Computed values

- ordered Cd$_{0.8}$Mg$_{0.2}$S in R3m: DFT-PBEsol min. optical phonon freq. at Γ (imag. as negative) 29.44 1/cm
- AlB2-type HfB$_2$, uniaxial strain ε = +1% along [1$\bar{1}$00]: hybrid DFT (HSE06) atomic volume 9.9 Å^3/atom [experiment: unstrained HfB2 (P6/mmm): volume 9.90 Å³/atom (diffraction)]
- CdCaSrAsSb in Cmc2$_1$, uniaxial strain ∥ [100]: +2%, transverse dimensions constant: DFT (r2SCAN) calculated energy gap 0.97 eV
- Al$_3$V$_2$ in C2/m: hybrid DFT (HSE06) electronic density of states near the Fermi level (within about 0.2 eV) 0.224 states/eV per atom, polycrystalline shear modulus in the Voigt-Reuss-Hill approximation 100.8 GPa, Young's modulus E in the Hill approximation 244.3 GPa, isotropic Poisson ratio (VRH) 0.211, longitudinal sound speed in the polycrystalline material 8.039 km/s, S-wave velocity of the polycrystalline material 4.864 km/s
- AgRhHf$_4$ in P4/mmm: DFT-PBEsol C33 176.7 GPa, C44 79.57 GPa, direction-averaged Drude plasma frequency 3.743 eV, ab-plane unscreened plasma frequency 4.176 eV, Drude plasma energy ħω_p along the c axis 2.676 eV, (ρλ)_avg over directions 15.98 10⁻¹⁶ Ω m²
- RhGe$_2$ in Fm$\bar{3}$m: PET-OMAD-S (machine-learned potential) heat of formation -0.34 eV per atom
- Al$_4$NbZr in F$\bar{4}$3m, +1% (001) biaxial strain: DFT-PBEsol atomic volume 16.7 Å^3/atom
- GaInZrSc in P4mm: DFT-PBEsol electronic density of states near the Fermi level (within about 0.2 eV) 0.936 states/eV per atom, polycrystalline shear modulus in the Voigt-Reuss-Hill approximation 48.63 GPa, Young's modulus E in the Hill approximation 124.2 GPa, C11 144.4 GPa, C12 56.47 GPa, C13 73.24 GPa
- AlGa$_3$N$_3$P in R3m: DFT (r2SCAN) atomic volume 13.2 Å^3/atom
- Cs2AuBr in Fm-3m: DFT-PBEsol total (electronic + ionic) dielectric constant 8.5
- RhRuHf$_2$ in Fm$\bar{3}$m, in the Ti$_2$RuRh lattice: DFT (r2SCAN) electronic density of states near the Fermi level (within about 0.2 eV) 0.591 states/eV per atom, mean Fermi velocity ⟨v$_F$⟩ 4.992 10⁵ m/s, direction-averaged Drude plasma frequency 6.061 eV, (ρλ)_avg over directions 8.178 10⁻¹⁶ Ω m²
- CaB2HfO6 in R-3c, -1.2% biaxial strain in the (0001) plane: r²SCAN+SOC atomic volume 11.2 Å^3/atom
- RuMn$_4$Ta in F$\bar{4}$3m, -1% (111) biaxial strain: hybrid DFT (HSE06) calculated energy gap 0.00 eV
- ZnLi$_2$GeTe$_4$ in I$\bar{4}$: DFT (r2SCAN) (remark: doubtful) effective mass of electrons 0.61 mₑ
- Ba6InGaO10 in I-42m, -1.5% biaxial strain in the (001) plane: hybrid DFT (HSE06) calculated energy gap 0.00 eV
- AgSbTe in C2/c: DFT (r2SCAN) calculated direct band gap 0.646 eV
- RbCu3Se2 in P-3m1: PET-OMAD-S (machine-learned potential) heat of formation -0.36 eV per atom
- V$_4$GePN$_2$ in P$\bar{6}$m2: WC heat of formation -0.96 eV per atom
- NiPtGe in P4/nmm: AM05 heat of formation -0.43 eV per atom
- Nb$_4$C$_3$N in P4/mmm: HSE12 calculated energy gap 0.00 eV
- Ru$_2$BaSb$_2$ in I4/mmm: PBEsol+DMFT calculated energy gap 0.00 eV
- Ru4PtAl5 in P4/mmm: r²SCAN+rVV10 atomic volume 13.3 Å^3/atom
- ZrHfO in P3m1, [0001], [1$\bar{1}$00] shear strain component = +1.2%: WC electronic density of states near the Fermi level (within about 0.2 eV) 0.281 states/eV per atom, mean Fermi velocity ⟨v$_F$⟩ 5.469 10⁵ m/s
- ordered In$_{0.25}$Al$_{0.75}$P$_{0.5}$Sb$_{0.25}$As$_{0.25}$ in Amm2: hybrid DFT (HSE06) mean separation ⟨d⟩ between antimony and its 4 closest neighbors 2.633 Å
- Al$_3$Ga$_2$N$_3$P$_2$ in R3m: BLYP electronic density of states near the Fermi level (within about 0.2 eV) 0.064 states/eV per atom
- NbTi in Fd$\bar{3}$m: DFT-PBEsol atomic volume 17.0 Å^3/atom
- Rb2ZnCl2Br2 in I4/mmm: MACE-MPA-0 (machine-learned potential) compression modulus 16 GPa
- MgGeO3 in R32, on the lattice of MgSiO3: G0W0+BSE real part of the complex refractive index at 589 nm with excitonic effects 1.787 [experiment: unstrained MgGeO3 (phase not stated): refractive index 1.759 (at 589 nm, greatest principal value)]
- Al$_2$NiCo$_2$Mo in I4mm: HSE12 (remark: doubtful: it relaxed to a cell whose proportions differ from the given one's by over 8%) net spin moment 0.63 μB per atom
- BaPbSe2 in R-3m: DFT-PBEsol (remark: without LO-TO splitting) highest Γ-point phonon frequency 141 1/cm
- Sc3SnO in Pm-3m: DFT (r2SCAN) unit cell dimension a 4.434 Å, crystal density 5.136 g cm⁻³, nearest-neighbor distance averaged over all atoms 2.400 Å
- TaZrSi in I4/mmm: r²SCAN+SOC calculated energy gap 0.00 eV